Relaxed structures from a DFT study of Re on Y's site in YOF (R-3m)

They can include metastable forms and reference structures, such as a clean host or a free molecule. Learned potentials proposed many of the starting structures, and made any amorphous part.

A periodic cell (F22O22ReY21, charge +1, net moment 3 μB), relaxed in HSE06 with forces of up to 0.19 eV/Å left:
66
Lattice="7.5924 -6.5752 0 -7.5924 -2.1917 6.2998 -1.8981 -7.6711 -6.2998" pbc="T T T"
F -0.055 -8.752 -5.546
Y 3.727 -13.137 -4.581
Y 1.893 -9.863 -4.545
Y -1.903 -9.82 -4.543
O 1.909 -7.653 -4.003
O 3.797 -11.051 -3.945
O -0.082 -10.935 -3.937
O -1.912 -7.52 -3.913
O -0.021 -13.16 -2.279
O 1.943 -9.878 -2.345
O 5.694 -9.823 -2.302
O -1.895 -9.465 -2.237
O -3.756 -6.765 -2.192
O -0.037 -6.792 -2.213
Re -1.898 -7.504 -1.916
Y 5.704 -7.643 -1.764
Y 3.8 -10.954 -1.73
Y -3.848 -10.91 -1.692
Y 0.031 -10.919 -1.697
Y -5.733 -7.722 -1.706
Y 1.935 -7.727 -1.703
Y 0.018 -4.362 -1.712
F -1.881 -5.519 -0.914
F -1.916 -11.899 -0.834
F -5.714 -11.998 -0.673
F 1.932 -12.018 -0.729
F -7.591 -8.799 -0.655
F 3.808 -8.793 -0.67
F 1.85 -5.472 -0.725
F 0.012 -2.201 -0.681
F -4.102 -8.966 -0.536
F 0.306 -8.976 -0.535
F -1.894 -7.699 0.248
F -1.877 -14.163 0.64
F -0.026 -11.136 0.742
F -5.763 -7.589 0.714
F 1.97 -7.593 0.736
F 5.735 -7.647 0.716
F -3.71 -4.394 0.695
F -0.059 -4.375 0.688
F 3.732 -4.35 0.697
F -3.77 -11.099 0.778
Y -7.533 -8.753 1.727
Y -3.795 -8.785 1.719
Y 0.018 -8.773 1.706
Y 3.786 -8.748 1.747
Y -5.692 -5.496 1.749
Y -1.892 -12.071 1.773
Y 1.868 -5.474 1.771
Y -1.898 -5.441 1.781
O 1.888 -9.877 2.257
O -1.883 -9.813 2.259
O -3.751 -6.609 2.265
O -0.054 -6.59 2.267
O 3.8 -6.535 2.323
O -7.591 -6.654 2.399
O -1.839 -3.24 2.369
O -3.789 -8.775 4.022
O 0.003 -8.749 4.009
O -5.677 -5.476 3.99
O -1.927 -5.461 4.015
O -3.852 -2.203 3.951
Y -3.798 -6.585 4.546
Y -5.71 -3.287 4.534
Y -0.023 -6.557 4.554
F -1.914 -7.65 5.652

A periodic cell (F22O22ReY21, net moment 4 μB), relaxed in HSE06 with forces of up to 0.13 eV/Å left:
66
Lattice="7.5924 -6.5752 0 -7.5924 -2.1917 6.2998 -1.8981 -7.6711 -6.2998" pbc="T T T"
F -0.01 -8.78 -5.61
Y -1.901 -9.956 -4.633
Y 3.767 -13.134 -4.533
Y 1.903 -9.858 -4.538
O 0.004 -10.968 -3.979
O 3.796 -10.953 -4.001
O -1.854 -7.688 -4.02
O 1.905 -7.655 -4.013
O 0.035 -13.171 -2.29
O -5.702 -9.894 -2.333
O -1.924 -9.878 -2.312
O 1.901 -9.851 -2.267
O 5.701 -9.847 -2.322
O -3.831 -6.559 -2.342
O 0.003 -6.553 -2.315
Re -1.39 -7.968 -2.148
Y -5.611 -7.693 -1.752
Y 1.982 -7.668 -1.75
Y -3.831 -10.959 -1.73
Y 0.052 -11.028 -1.734
Y 3.842 -11.02 -1.732
Y 5.693 -7.665 -1.746
Y -0.033 -4.365 -1.736
F -1.877 -12.057 -0.714
F 1.9 -12.053 -0.684
F -5.701 -12.047 -0.681
F -7.571 -8.781 -0.685
F -0.097 -8.725 -0.653
F 3.826 -8.743 -0.685
F 1.908 -5.501 -0.714
F -0.012 -2.202 -0.69
F -3.93 -8.875 -0.622
F -1.876 -5.305 -0.61
F -1.887 -14.272 0.695
F -3.78 -11.014 0.706
F 0 -10.944 0.672
F 1.875 -7.693 0.655
F 5.744 -7.664 0.707
F -5.708 -7.631 0.693
F -3.843 -4.369 0.71
F 0.075 -4.382 0.695
F 3.79 -4.378 0.705
F -1.909 -7.654 0.822
Y -1.907 -12.047 1.741
Y 3.791 -8.786 1.728
Y -7.515 -8.715 1.65
Y -3.761 -8.747 1.694
Y -1.909 -5.509 1.716
Y 1.915 -5.499 1.748
Y -0.025 -8.746 1.758
Y -5.701 -5.457 1.751
O -1.894 -9.87 2.3
O 1.874 -9.85 2.302
O -7.592 -6.579 2.292
O -3.823 -6.558 2.311
O 0.02 -6.558 2.315
O 3.795 -6.605 2.268
O -1.884 -3.302 2.279
O -3.778 -8.762 3.988
O -0.01 -8.755 4.017
O -5.71 -5.467 4.014
O -1.906 -5.482 4.007
Y -5.697 -3.28 4.547
Y -3.802 -6.569 4.557
Y -0.002 -6.564 4.559
F -1.909 -7.664 5.614

A periodic cell (F22O22ReY21, charge -1, net moment 3 μB), relaxed in HSE06:
66
Lattice="7.5924 -6.5752 0 -7.5924 -2.1917 6.2998 -1.8981 -7.6711 -6.2998" pbc="T T T"
F -0.001 -8.786 -5.631
Y -1.865 -9.931 -4.598
Y 3.757 -13.129 -4.51
Y 1.9 -9.851 -4.531
O 0.035 -11.016 -4.01
O 3.816 -10.926 -4.03
O -1.894 -7.665 -4.01
O -4.007 -6.463 -2.369
O 0.022 -13.173 -2.291
O -1.932 -9.94 -2.298
O 1.956 -9.874 -2.274
O 5.705 -9.833 -2.32
Re -1.156 -8.103 -2.25
O 0.048 -6.513 -2.297
Y 0.061 -10.996 -1.768
Y 1.954 -7.687 -1.785
Y 3.836 -11.009 -1.736
Y -3.829 -10.948 -1.731
Y -5.644 -7.685 -1.749
Y 5.686 -7.66 -1.74
Y -0.042 -4.368 -1.728
F -5.699 -12.052 -0.68
F -1.87 -12.077 -0.705
F -7.579 -8.79 -0.677
F 3.825 -8.732 -0.681
F 1.927 -5.495 -0.696
F -0.011 -2.196 -0.68
F 1.85 -12.028 -0.634
F -3.973 -8.864 -0.621
F -0.049 -8.766 -0.618
F -1.892 -5.271 -0.594
F 1.866 -7.7 0.65
F -1.882 -14.276 0.69
F -3.761 -11.004 0.68
F -0.025 -10.941 0.693
F 5.739 -7.666 0.702
F -5.728 -7.624 0.703
F -3.858 -4.365 0.714
F 0.074 -4.379 0.701
F 3.811 -4.384 0.696
F -1.899 -7.646 0.86
Y -1.901 -12.047 1.735
Y -7.524 -8.755 1.69
Y 3.792 -8.791 1.726
Y -3.754 -8.735 1.684
Y -1.909 -5.499 1.716
Y 1.917 -5.514 1.739
Y -0.034 -8.744 1.766
Y -5.72 -5.463 1.751
O -1.9 -9.866 2.307
O 1.863 -9.853 2.303
O -5.635 -9.842 2.253
O -7.6 -6.581 2.296
O 0.019 -6.555 2.32
O 3.774 -6.633 2.251
O -3.831 -6.546 2.309
O -1.885 -3.295 2.271
O -3.782 -8.757 3.988
O -0.01 -8.755 4.022
O -5.715 -5.468 4.022
O -1.908 -5.479 4.008
O -3.816 -2.231 3.964
Y -5.7 -3.283 4.547
Y -3.804 -6.572 4.555
Y -0.002 -6.557 4.567
F -1.908 -7.663 5.606

A periodic cell (F22O22ReY21, charge -2, net moment 2 μB), relaxed in HSE06 with forces of up to 0.17 eV/Å left:
66
Lattice="7.5924 -6.5752 0 -7.5924 -2.1917 6.2998 -1.8981 -7.6711 -6.2998" pbc="T T T"
F 0.007 -8.785 -5.674
Y -1.849 -9.846 -4.568
Y 3.738 -13.119 -4.504
Y 1.868 -9.832 -4.513
O -1.969 -7.605 -4.083
O 0.038 -11.023 -4.022
O 3.805 -10.918 -4.031
O -4.045 -6.449 -2.357
O 0 -13.156 -2.284
O -1.946 -9.95 -2.291
O 1.981 -9.895 -2.267
O 5.69 -9.824 -2.313
Re -1.089 -8.155 -2.313
O 0.033 -6.499 -2.302
Y 0.049 -10.929 -1.772
Y 1.875 -7.716 -1.79
Y 3.827 -11.007 -1.733
Y -3.838 -10.929 -1.734
Y -5.674 -7.665 -1.741
Y 5.651 -7.652 -1.733
Y -0.057 -4.373 -1.722
F -1.893 -12.055 -0.705
F -5.707 -12.046 -0.692
F -7.607 -8.781 -0.684
F 3.793 -8.737 -0.677
F 1.898 -5.481 -0.685
F -0.031 -2.175 -0.685
F 1.827 -12.016 -0.612
F -3.997 -8.852 -0.615
F -1.906 -5.266 -0.584
F -0.05 -8.777 -0.542
F -1.898 -14.224 0.663
F -3.776 -10.996 0.678
F -0.05 -10.951 0.717
F 1.858 -7.682 0.667
F 5.679 -7.666 0.68
F -5.753 -7.618 0.709
F -3.872 -4.359 0.722
F 0.049 -4.356 0.713
F 3.792 -4.373 0.68
F -1.928 -7.624 0.899
Y -1.919 -12.044 1.735
Y -7.578 -8.794 1.709
Y 3.776 -8.775 1.726
Y -3.781 -8.725 1.698
Y -1.922 -5.471 1.726
Y 1.896 -5.494 1.746
Y -0.062 -8.73 1.766
Y -5.753 -5.465 1.755
O -5.632 -9.838 2.24
O -1.922 -9.859 2.314
O 1.84 -9.847 2.302
O -7.626 -6.574 2.307
O 3.749 -6.621 2.26
O -3.857 -6.527 2.317
O 0.001 -6.541 2.325
O -1.913 -3.271 2.281
O -3.809 -8.745 3.995
O -0.035 -8.741 4.026
O -5.736 -5.459 4.028
O -1.926 -5.471 4.009
O -3.843 -2.216 3.969
Y -5.724 -3.273 4.544
Y -3.828 -6.571 4.56
Y -0.013 -6.534 4.573
F -1.924 -7.651 5.604

A periodic cell (F22O22ReY21, charge -3, net moment 1 μB), relaxed in HSE06 with forces of up to 0.16 eV/Å left:
66
Lattice="7.5924 -6.5752 0 -7.5924 -2.1917 6.2998 -1.8981 -7.6711 -6.2998" pbc="T T T"
F 0.074 -8.783 -5.653
Y 1.939 -9.878 -4.556
Y 3.824 -13.23 -4.502
Y -1.955 -9.816 -4.509
O -1.775 -7.622 -4.147
O 0.059 -10.933 -3.995
O 3.839 -10.94 -4.002
O 1.967 -7.707 -4.022
Re -2.77 -8.182 -2.403
O 0.261 -6.434 -2.352
O -0.002 -13.133 -2.276
O -1.846 -10.017 -2.275
O 1.949 -9.868 -2.307
O 5.71 -9.831 -2.309
O -3.893 -6.462 -2.254
Y -3.825 -10.907 -1.794
Y -5.664 -7.724 -1.773
Y 0.043 -10.932 -1.732
Y 3.841 -10.947 -1.725
Y 1.88 -7.673 -1.726
Y 5.699 -7.665 -1.748
Y -0.012 -4.415 -1.724
F -5.664 -12.085 -0.699
F -1.909 -12.081 -0.676
F -7.601 -8.756 -0.69
F 3.805 -8.772 -0.679
F -0.019 -2.163 -0.679
F 1.851 -12.042 -0.642
F -3.804 -8.758 -0.552
F 0.175 -8.844 -0.62
F 1.972 -5.435 -0.618
F -1.878 -5.281 -0.602
F 5.649 -7.681 0.612
F -1.874 -14.214 0.673
F -3.774 -10.965 0.665
F -0.034 -10.965 0.711
F -5.693 -7.657 0.707
F 1.921 -7.644 0.7
F -3.874 -4.383 0.699
F 0.055 -4.363 0.714
F 3.842 -4.368 0.702
F -1.887 -7.669 0.89
Y -1.9 -12.059 1.729
Y -0.007 -8.736 1.698
Y -1.9 -5.52 1.706
Y -3.763 -8.752 1.761
Y -7.524 -8.741 1.792
Y 3.851 -8.723 1.799
Y -5.71 -5.45 1.753
Y 1.898 -5.432 1.762
O -1.954 -3.391 2.243
O -1.898 -9.874 2.305
O 1.871 -9.851 2.297
O -3.835 -6.557 2.323
O 0.035 -6.556 2.309
O 3.7 -6.556 2.277
O -7.6 -6.523 2.286
O -3.775 -8.753 4.024
O -0.016 -8.748 3.999
O -5.701 -5.468 4.027
O -1.895 -5.505 3.994
O -3.904 -2.255 4.037
Y -3.789 -6.563 4.574
Y 0.007 -6.545 4.569
Y -5.746 -3.294 4.574
F -1.883 -7.669 5.611

A periodic cell (F22O22ReY21, charge -4), relaxed in HSE06 with forces of up to 0.36 eV/Å left:
66
Lattice="7.5924 -6.5752 0 -7.5924 -2.1917 6.2998 -1.8981 -7.6711 -6.2998" pbc="T T T"
F 0.079 -8.776 -5.652
Y 1.949 -9.875 -4.567
Y 3.827 -13.236 -4.468
Y -1.957 -9.819 -4.485
O -1.787 -7.64 -4.13
O 0.096 -10.942 -4.013
O 3.844 -10.908 -4.001
O 1.959 -7.703 -4.016
Re -2.884 -8.247 -2.409
O -0.022 -13.126 -2.293
O -1.79 -10.065 -2.291
O 1.95 -9.853 -2.308
O 5.717 -9.821 -2.301
O -3.913 -6.392 -2.255
O 0.262 -6.43 -2.347
Y -3.788 -10.848 -1.802
Y -5.602 -7.724 -1.783
Y 0.06 -10.951 -1.745
Y 3.838 -10.925 -1.719
Y 1.881 -7.671 -1.718
Y 5.702 -7.656 -1.746
Y -0.008 -4.408 -1.72
F -5.664 -12.081 -0.696
F -7.613 -8.763 -0.679
F 3.808 -8.752 -0.677
F -0.014 -2.164 -0.686
F -1.904 -12.102 -0.647
F 1.841 -12.028 -0.611
F 0.172 -8.843 -0.623
F 1.98 -5.437 -0.624
F -1.872 -5.282 -0.607
F -3.886 -8.788 -0.528
F 5.662 -7.681 0.593
F -1.87 -14.221 0.69
F -3.762 -10.957 0.685
F -0.046 -10.959 0.716
F -5.711 -7.644 0.742
F 1.91 -7.649 0.691
F -3.873 -4.385 0.696
F 0.066 -4.374 0.698
F 3.857 -4.355 0.68
F -1.901 -7.685 0.869
Y -1.903 -12.054 1.73
Y 0 -8.741 1.694
Y -1.898 -5.532 1.709
Y -3.773 -8.75 1.77
Y -7.546 -8.749 1.795
Y 3.896 -8.701 1.828
Y -5.711 -5.449 1.753
Y 1.896 -5.429 1.758
O 3.684 -6.535 2.241
O -1.942 -3.423 2.214
O -1.901 -9.867 2.31
O 1.856 -9.861 2.291
O -3.835 -6.559 2.32
O 0.034 -6.57 2.293
O -7.609 -6.521 2.297
O -3.776 -8.747 4.025
O -0.017 -8.748 3.994
O -5.696 -5.473 4.029
O -1.883 -5.536 3.981
O -3.934 -2.271 4.025
Y -3.769 -6.549 4.578
Y 0.016 -6.543 4.565
Y -5.745 -3.292 4.569
F -1.873 -7.675 5.606

A periodic cell (F22O22ReY21, net moment 2 μB), relaxed in HSE06:
66
Lattice="7.5924 -6.5752 0 -7.5924 -2.1917 6.2998 -1.8981 -7.6711 -6.2998" pbc="T T T"
F -0.034 -8.768 -5.61
Y -1.866 -9.975 -4.651
Y 3.706 -13.099 -4.541
Y 1.897 -9.841 -4.53
O 0.013 -11.005 -3.987
O 3.803 -10.914 -4.038
O -1.923 -7.64 -3.968
O 1.937 -7.636 -4.03
O -4.021 -6.453 -2.397
O 0.03 -13.179 -2.285
O 1.948 -9.867 -2.269
O -1.888 -9.841 -2.257
O 5.716 -9.84 -2.327
Re -1.22 -8.067 -2.316
O -0.007 -6.61 -2.247
Y -5.633 -7.69 -1.76
Y 2.006 -7.697 -1.758
Y -3.842 -10.955 -1.706
Y 0.095 -11.031 -1.74
Y 3.844 -11.014 -1.735
Y 5.7 -7.659 -1.747
Y -0.041 -4.366 -1.719
F -5.706 -12.034 -0.668
F -1.873 -12.047 -0.73
F -7.569 -8.793 -0.681
F -0.094 -8.747 -0.68
F 3.844 -8.735 -0.677
F 1.9 -5.516 -0.728
F -0.009 -2.216 -0.682
F 1.875 -12.023 -0.629
F -3.967 -8.866 -0.624
F -1.886 -5.272 -0.596
F 1.855 -7.716 0.636
F -1.877 -14.286 0.694
F -3.765 -10.997 0.693
F -0.016 -10.955 0.693
F 5.773 -7.656 0.718
F -5.721 -7.622 0.69
F -3.83 -4.36 0.736
F 0.081 -4.386 0.695
F 3.774 -4.375 0.696
F -1.898 -7.645 0.862
Y -7.484 -8.733 1.626
Y -1.898 -12.053 1.738
Y 3.805 -8.795 1.73
Y -3.737 -8.737 1.684
Y -1.915 -5.511 1.725
Y 1.904 -5.524 1.746
Y -0.033 -8.743 1.756
Y -5.707 -5.461 1.761
O 3.763 -6.634 2.235
O -1.891 -9.876 2.303
O 1.87 -9.851 2.3
O -7.586 -6.629 2.323
O -3.834 -6.553 2.314
O 0.017 -6.555 2.324
O -1.836 -3.287 2.306
O -3.77 -8.764 3.987
O -0.006 -8.754 4.02
O -5.72 -5.467 4.026
O -1.919 -5.475 4.016
O -3.804 -2.237 3.959
Y -5.698 -3.282 4.533
Y -3.808 -6.572 4.552
Y -0.012 -6.559 4.563
F -1.918 -7.657 5.611

A periodic cell (F22O22ReY21, charge +1, net moment 1 μB), relaxed in HSE06 with forces of up to 0.18 eV/Å left:
66
Lattice="7.5924 -6.5752 0 -7.5924 -2.1917 6.2998 -1.8981 -7.6711 -6.2998" pbc="T T T"
F -0.018 -8.791 -5.593
Y 3.785 -13.154 -4.606
Y -1.894 -9.854 -4.575
Y 1.891 -9.872 -4.532
O -1.909 -7.637 -4.011
O 1.846 -7.633 -3.966
O 1.961 -14.189 -3.931
O 3.793 -11.067 -3.94
O -0.041 -10.932 -3.915
O -0.011 -13.17 -2.272
O 1.948 -9.864 -2.321
O 5.686 -9.792 -2.343
O -1.896 -9.557 -2.249
O -0.208 -6.778 -2.168
O -3.583 -6.758 -2.15
Re -1.899 -7.619 -1.933
Y 5.695 -7.634 -1.774
Y -3.843 -10.944 -1.716
Y 0.047 -10.941 -1.692
Y 3.838 -10.925 -1.71
Y -5.711 -7.722 -1.691
Y 1.924 -7.714 -1.698
Y -0.023 -4.34 -1.696
F 1.972 -12.064 -0.786
F -1.923 -11.932 -0.793
F 1.816 -5.508 -0.798
F -5.69 -12.023 -0.687
F -7.577 -8.793 -0.659
F 3.794 -8.791 -0.683
F -1.882 -5.244 -0.662
F -0.014 -2.2 -0.694
F -4.031 -8.939 -0.576
F 0.249 -8.937 -0.562
F -1.894 -7.628 0.297
F -1.881 -14.18 0.644
F 0.004 -11.143 0.719
F 5.693 -7.667 0.681
F -5.757 -7.603 0.71
F 1.992 -7.58 0.738
F -3.823 -4.368 0.747
F 0.067 -4.355 0.725
F 3.713 -4.373 0.682
F -3.802 -11.069 0.798
Y -7.594 -8.762 1.705
Y -3.816 -8.778 1.719
Y 0.009 -8.754 1.708
Y -1.903 -5.46 1.716
Y -1.898 -12.062 1.755
Y 3.792 -8.755 1.752
Y -5.696 -5.491 1.766
Y 1.894 -5.467 1.789
O -1.887 -9.8 2.233
O 1.866 -9.855 2.276
O -3.763 -6.609 2.268
O -0.039 -6.581 2.264
O -1.849 -3.261 2.339
O -7.602 -6.669 2.404
O -3.796 -8.781 4.011
O -0.01 -8.741 4.012
O -5.69 -5.466 3.996
O -1.922 -5.472 3.998
O -3.839 -2.203 3.963
Y -3.804 -6.578 4.539
Y -0.027 -6.555 4.537
Y -5.715 -3.281 4.536
F -1.918 -7.644 5.646

A periodic cell (F22O22ReY21, charge +4), relaxed in DD-RSH-CAM with forces of up to 0.22 eV/Å left:
66
Lattice="7.5924 -6.5752 0 -7.5924 -2.1917 6.2998 -1.8981 -7.6711 -6.2998" pbc="T T T"
F -0.109 -8.742 -5.552
Y 3.67 -13.081 -4.815
Y 1.854 -9.864 -4.484
O 2.039 -14.158 -3.88
O 3.797 -11.135 -3.903
O 1.757 -7.617 -3.907
O -0.088 -10.892 -3.832
O -1.932 -7.611 -3.844
O 5.702 -9.747 -2.391
O -0.012 -13.209 -2.27
O 2.004 -9.866 -2.296
O -1.886 -9.375 -2.037
Re -1.899 -7.662 -2.025
O -3.392 -6.81 -1.962
O -0.391 -6.834 -2.015
Y 3.894 -10.828 -1.676
Y -5.769 -7.785 -1.683
Y -0.015 -4.259 -1.711
Y -3.968 -11.037 -1.63
Y 0.186 -11.046 -1.625
Y 2.013 -7.746 -1.64
F 2.08 -12.133 -0.864
F -1.929 -11.839 -0.855
F 1.726 -5.565 -0.916
F -7.575 -8.803 -0.695
F 3.856 -8.754 -0.665
F -0.004 -2.203 -0.715
F -5.765 -12.031 -0.648
F -4.076 -8.982 -0.57
F -1.849 -5.119 -0.604
F 0.324 -8.981 -0.549
F -1.871 -7.663 -0.072
F -1.911 -14.242 0.606
F 0.05 -11.242 0.7
F -5.777 -7.616 0.686
F 5.796 -7.614 0.699
F 3.662 -4.4 0.673
F 0.131 -4.324 0.718
F -3.858 -11.11 0.843
F 2.053 -7.543 0.77
F -3.802 -4.324 0.78
Y -7.529 -8.717 1.535
Y 0.01 -2.284 1.565
Y -1.898 -12.067 1.728
Y -3.859 -8.819 1.737
Y 0.053 -8.761 1.709
Y 3.819 -8.744 1.77
Y -5.663 -5.489 1.753
Y 1.879 -5.474 1.815
Y -1.916 -5.401 1.75
O -1.878 -9.778 2.16
O -3.744 -6.639 2.215
O -0.071 -6.564 2.229
O 1.879 -9.856 2.256
O -7.626 -6.751 2.42
O -1.776 -3.213 2.411
O -3.798 -8.81 3.983
O 0 -8.727 3.987
O -5.695 -5.462 3.954
O -1.982 -5.474 4.006
O -3.861 -2.229 3.959
Y -1.879 -9.794 4.458
Y -3.849 -6.609 4.484
Y -0.064 -6.553 4.491
Y -5.729 -3.29 4.497
F -1.968 -7.638 5.569

A periodic cell (F22O22ReY21, charge +3, net moment 1 μB), relaxed in DD-RSH-CAM with forces of up to 0.12 eV/Å left:
66
Lattice="7.5924 -6.5752 0 -7.5924 -2.1917 6.2998 -1.8981 -7.6711 -6.2998" pbc="T T T"
F -0.076 -8.765 -5.555
Y 3.715 -13.113 -4.768
Y -1.886 -9.907 -4.664
Y 1.869 -9.875 -4.504
O 2.031 -14.159 -3.87
O 3.798 -11.123 -3.91
O -0.061 -10.917 -3.861
O -1.96 -7.624 -3.927
O 1.802 -7.63 -3.938
O 5.694 -9.757 -2.376
O -0.019 -13.202 -2.266
O 1.988 -9.864 -2.314
O -0.333 -6.833 -2.162
O -1.818 -9.425 -2.142
Re -1.929 -7.658 -2.015
O -3.412 -6.772 -1.988
Y -3.938 -11.014 -1.653
Y 3.874 -10.838 -1.682
Y -5.779 -7.775 -1.666
Y 1.961 -7.731 -1.671
Y -0.023 -4.293 -1.702
Y 0.146 -11.004 -1.648
F 2.052 -12.117 -0.851
F -1.932 -11.862 -0.854
F 1.746 -5.549 -0.884
F -5.74 -12.03 -0.662
F -7.584 -8.806 -0.662
F 3.815 -8.764 -0.679
F -0.007 -2.208 -0.698
F -4.052 -8.965 -0.59
F -1.854 -5.13 -0.599
F 0.36 -8.982 -0.529
F -1.833 -7.687 -0.024
F -1.906 -14.206 0.611
F 0.034 -11.221 0.695
F -5.778 -7.622 0.702
F 5.736 -7.647 0.673
F 3.683 -4.403 0.671
F 0.115 -4.321 0.74
F -3.836 -11.103 0.822
F 2.049 -7.539 0.778
F -3.814 -4.326 0.776
Y -7.567 -8.745 1.632
Y -1.893 -12.067 1.736
Y -3.85 -8.81 1.728
Y 0.039 -8.755 1.71
Y -1.909 -5.404 1.742
Y 3.806 -8.742 1.77
Y -5.681 -5.493 1.758
Y 1.886 -5.467 1.812
O -1.881 -9.783 2.18
O -3.744 -6.631 2.22
O -0.068 -6.567 2.241
O 1.866 -9.857 2.268
O -7.616 -6.709 2.412
O -1.802 -3.221 2.401
O -3.803 -8.8 3.988
O -0.007 -8.731 3.999
O -5.693 -5.468 3.967
O -1.97 -5.473 4.006
O -3.868 -2.223 3.967
Y -1.891 -9.803 4.48
Y -3.838 -6.604 4.496
Y -0.058 -6.553 4.508
Y -5.734 -3.293 4.517
F -1.953 -7.642 5.594

A periodic cell (F22O22ReY21, charge +2, net moment 2 μB), relaxed in DD-RSH-CAM with forces of up to 0.26 eV/Å left:
66
Lattice="7.5924 -6.5752 0 -7.5924 -2.1917 6.2998 -1.8981 -7.6711 -6.2998" pbc="T T T"
F -0.039 -8.785 -5.584
Y 3.76 -13.14 -4.659
Y -1.888 -9.882 -4.624
Y 1.883 -9.876 -4.52
O -1.914 -7.644 -3.981
O 1.985 -14.18 -3.906
O 3.795 -11.08 -3.936
O -0.051 -10.921 -3.877
O 1.819 -7.631 -3.944
O 5.693 -9.774 -2.367
O -0.012 -13.19 -2.272
O 1.972 -9.87 -2.317
O -1.889 -9.5 -2.185
O -0.297 -6.774 -2.169
O -3.49 -6.752 -2.142
Re -1.897 -7.67 -1.998
Y 5.697 -7.624 -1.796
Y -3.896 -10.987 -1.682
Y 0.109 -10.986 -1.665
Y 3.865 -10.896 -1.702
Y -5.728 -7.747 -1.685
Y 1.951 -7.727 -1.685
Y -0.025 -4.313 -1.697
F 1.777 -5.538 -0.85
F 2.014 -12.096 -0.826
F -1.924 -11.899 -0.823
F -5.708 -12.028 -0.679
F -7.57 -8.798 -0.664
F 3.805 -8.782 -0.687
F -0.012 -2.204 -0.694
F -4.066 -8.958 -0.581
F 0.302 -8.956 -0.562
F -1.869 -5.146 -0.603
F -1.883 -7.663 0.089
F -1.887 -14.197 0.63
F 0.025 -11.175 0.705
F 5.714 -7.662 0.683
F -5.767 -7.61 0.71
F 3.692 -4.388 0.684
F 0.107 -4.33 0.738
F -3.821 -11.079 0.81
F 2.017 -7.566 0.756
F -3.829 -4.346 0.771
Y -1.896 -12.061 1.738
Y -7.578 -8.752 1.657
Y -3.838 -8.796 1.72
Y 0.027 -8.757 1.703
Y -1.906 -5.426 1.727
Y 3.798 -8.751 1.755
Y -5.688 -5.494 1.767
Y 1.892 -5.469 1.8
O -1.883 -9.786 2.203
O -3.749 -6.623 2.247
O -0.058 -6.577 2.249
O 1.863 -9.856 2.275
O -7.606 -6.684 2.406
O -1.823 -3.245 2.37
O -3.795 -8.79 3.998
O -0.01 -8.736 4.004
O -5.688 -5.467 3.983
O -1.945 -5.478 4.004
O -3.851 -2.216 3.958
Y -3.819 -6.593 4.526
Y -0.042 -6.556 4.524
Y -5.723 -3.285 4.526
F -1.934 -7.647 5.634

A periodic cell (F22O22ReY21, charge +1, net moment 3 μB), relaxed in DD-RSH-CAM with forces of up to 0.13 eV/Å left:
66
Lattice="7.5924 -6.5752 0 -7.5924 -2.1917 6.2998 -1.8981 -7.6711 -6.2998" pbc="T T T"
F -0.06 -8.752 -5.534
Y 3.727 -13.143 -4.577
Y 1.892 -9.866 -4.546
Y -1.903 -9.808 -4.536
O 1.915 -7.658 -4.006
O 3.795 -11.054 -3.937
O -0.085 -10.936 -3.932
O -1.912 -7.493 -3.922
O -0.023 -13.165 -2.277
O 1.942 -9.878 -2.346
O 5.694 -9.81 -2.309
O -1.897 -9.446 -2.249
O -3.773 -6.786 -2.194
O -0.021 -6.813 -2.216
Re -1.898 -7.493 -1.938
Y 5.704 -7.642 -1.765
Y 3.803 -10.953 -1.73
Y -3.853 -10.909 -1.689
Y 0.035 -10.924 -1.698
Y -5.736 -7.725 -1.702
Y 1.939 -7.728 -1.703
Y 0.018 -4.358 -1.708
F -1.881 -5.508 -0.978
F -1.917 -11.88 -0.851
F -5.716 -11.994 -0.673
F 1.935 -12.015 -0.731
F -7.585 -8.805 -0.651
F 3.806 -8.796 -0.669
F 1.846 -5.471 -0.726
F 0.016 -2.203 -0.681
F -4.124 -8.985 -0.52
F 0.325 -8.996 -0.522
F -1.893 -7.677 0.202
F -1.876 -14.145 0.629
F -0.024 -11.147 0.748
F -5.771 -7.587 0.722
F 1.969 -7.594 0.744
F 5.74 -7.645 0.724
F -3.698 -4.398 0.697
F -0.069 -4.377 0.689
F 3.733 -4.351 0.707
F -3.769 -11.108 0.789
Y -7.536 -8.76 1.729
Y -3.8 -8.787 1.724
Y 0.022 -8.771 1.71
Y 3.79 -8.747 1.745
Y -1.892 -12.073 1.776
Y -5.693 -5.5 1.752
Y 1.869 -5.473 1.778
Y -1.898 -5.435 1.793
O 1.891 -9.877 2.258
O -1.882 -9.806 2.254
O -3.75 -6.61 2.272
O -0.056 -6.588 2.273
O 3.792 -6.542 2.323
O -7.589 -6.657 2.407
O -1.838 -3.241 2.377
O -3.854 -2.204 3.949
O -3.783 -8.774 4.024
O 0.004 -8.75 4.009
O -5.675 -5.476 3.988
O -1.93 -5.464 4.019
Y -5.712 -3.288 4.535
Y -3.801 -6.589 4.551
Y -0.019 -6.559 4.558
F -1.914 -7.65 5.653
